First-principles data

Task: estimate the PET-OMat-S (machine-learned potential) result for Au$_{5}$Fe$_{3}$ (Cmmm) (remark: without LO-TO splitting).
Answer: highest zone-center phonon 195 cm⁻¹

Q: What does PET-MAD-S 1.6 (machine-learned potential) give for NaLaPb2O6 (P4/mmm)?
A: The volume is 15 Å³ per atom.

Q: What does r2SCAN-L give for D019 Ir$_{3}$Mo (-1.5% axial strain in the [1$\bar{1}$00] direction)?
A: The volume is 15 Å³ per atom.
In experiments on unstrained Ir3Mo (P63/mmc), the volume is 14.29 Å³/atom (diffraction).

Task: estimate the HSE result for BeGa$_{2}$Te$_{4}$ (I$\bar{4}$) ((001) biaxial strain, ε = -1%).
Answer: strain normal to the (001) plane 0.776 %

Task: estimate the SevenNet-l3i5 (machine-learned potential) result for AlInPSb (P3m1).
Answer: elastic constant C44 21.00 GPa, Poisson's ratio (Hill average) 0.287, Vickers hardness (empirical estimate) 3.672 GPa, longitudinal speed of sound in a polycrystal 4.362 km/s, transverse speed of sound in a polycrystal 2.382 km/s and elastic Debye temperature 258.9 K

Task: estimate the r²SCAN result for Cs2PdHg2Cl8 (C2/m).
Answer: volume 31 Å³ per atom

Task: estimate the GGA-PBEsol result for Hg2AgSb (Amm2).
Answer: volume 27 Å³ per atom

Q: What does HSE give for CoFe$_{3}$Ni$_{7}$Pt (Pmmm)?
A: The density of states within about 0.4 eV of the Fermi level is 0.193 states/eV per atom, the spin polarisation near the Fermi level is -1.79 % and the largest spin moment on one atom is 3.527 μB.

Task: estimate the mBEEF result for O$_{2}$Pt (Pa$\bar{3}$) ((111) biaxial strain, ε = -2.4%).
Answer: volume 10 Å³ per atom

Q: What does HSE give for Pd$_{2}$Se$_{6}$W (C2/m)?
A: The calculated band gap is 0.0 eV.

Task: estimate the r²SCAN result for ErTi$_{3}$N$_{4}$ (P6$_{3}$/mmc).
Answer: magnetic moment 0.4 μB per atom

Task: estimate the r2SCAN+D3(BJ) result for C$_{4}$S$_{6}$ (P2$_{1}$/c) ((010) biaxial strain, ε = -3%).
Answer: calculated smallest direct gap 1.824 eV

Task: estimate the r²SCAN result for CuNiPt (P3m1).
Answer: density 13.65 g/cm³, mean distance to the nearest neighbour 2.537 Å, lattice constant a 2.645 Å, lattice constant c 12.75 Å and mean distance from the Cu site to its 12 nearest neighbours 2.593 Å

Q: What does sX-LDA give for Ge$_{5}$Pb$_{3}$Se$_{2}$Te$_{6}$ (Cm) (+1% axial strain in the [100] direction)?
A: The calculated smallest direct gap is 0.641 eV.

Q: What does PBEsol+DMFT give for Au$_{3}$InMn (P2$_{1}$/m)?
A: The calculated band gap is 0.0 eV.

Q: What does DFT-LDA give for Br$_{3}$Cs$_{2}$I$_{2}$Tl$_{3}$ (C2/m)?
A: The calculated smallest direct gap is 2.486 eV.

Q: What does HSE give for BaClLuTe$_{2}$ (P4/mmm)?
A: The density is 5.671 g/cm³, the mean distance to the nearest neighbour is 2.975 Å, the lattice constant a is 5.887 Å, the lattice constant c is 5.094 Å and the mean distance from the Cl site to its 2 nearest neighbours is 2.547 Å.

Q: What does r²SCAN give for Mn5Co3B8 (Cm)?
A: The volume is 8 Å³ per atom.

Q: What does SCAN0 give for Ge$_{2}$In$_{2}$O$_{5}$ (P$\bar{3}$m1)?
A: The calculated band gap is 1.9 eV.

Q: What does GGA-PBEsol give for Sc6RuTe2 (P-62m)?
A: The formation energy is -0.8 eV per atom.

Q: What does r²SCAN give for N$_{2}$RbV (Fd$\bar{3}$m) (constrained to the CsVN$_{2}$ lattice)?
A: The shear modulus (Hill average) is 40.72 GPa, the Young's modulus (Hill average) is 107.9 GPa, the elastic constant C11 is 137.4 GPa, the elastic constant C12 is 85.23 GPa and the elastic constant C44 is 54.88 GPa.

Task: estimate the r²SCAN result for ZrPdPb (F-43m) (on the lattice of TiPdPb).
Answer: shear modulus (Hill average) 63.74 GPa, Young's modulus (Hill average) 170.1 GPa, elastic constant C11 247.5 GPa, elastic constant C12 133.1 GPa and elastic constant C44 68.51 GPa

Q: What does DFT-LDA give for Ca$_{6}$O$_{7}$SV (F$\bar{4}$3m) (remark: doubtful: the average over energy may be far from the value at the Fermi level itself, and can even change the other way)?
A: The density of states within about 0.4 eV of the Fermi level is 0.279 states/eV per atom.

Task: estimate the r2SCANh result for GeSe$_{2}$ (I$\bar{4}$2d) (external pressure of 2 GPa).
Answer: calculated band gap 2.3 eV
As measured, GeSe2 (amorphous) at ambient pressure has an optical gap of 2.2 eV (optical absorption).

Q: What does GGA-PBEsol give for Al$_{3}$As$_{3}$In$_{4}$P$_{4}$ (R3m) (external pressure of 0.5 GPa)?
A: The volume is 24 Å³ per atom.

Q: What does HSE give for Ni3AuSe (Pm-3m) (remark: doubtful: it includes the strain energy of another functional's geometry)?
A: The formation energy is 0.2 eV per atom.

Q: What does DFT-LDA give for rutile GeO2 (P42/mnm)?
A: The volume is 9 Å³ per atom.
When it is measured, the volume is 9.23 Å³/atom (diffraction).

Task: estimate the GGA-PBEsol result for Be$_{2}$Mg$_{3}$Se$_{2}$Te$_{3}$ (Imm2).
Answer: shear modulus (Hill average) 17.25 GPa, Young's modulus (Hill average) 46.31 GPa, Poisson's ratio (Hill average) 0.343, longitudinal speed of sound in a polycrystal 4.213 km/s and transverse speed of sound in a polycrystal 2.061 km/s

Q: What does r²SCAN give for L12 AlFe$_{3}$?
A: The volume is 12 Å³ per atom.

Q: What does GGA-PBEsol give for Ga$_{3}$Ti$_{2}$ (Cmcm)?
A: The density of states within about 0.2 eV of the Fermi level is 0.554 states/eV per atom.

Q: What does r2SCAN+D3(BJ) give for C$_{4}$H$_{6}$As$_{10}$ (P2$_{1}$/c)?
A: The mean distance from the As site to its first shell of neighbours is 1.889 Å.

Q: What does r²SCAN give for AgDyLa$_{2}$ (I4/mmm)?
A: The volume is 31 Å³ per atom.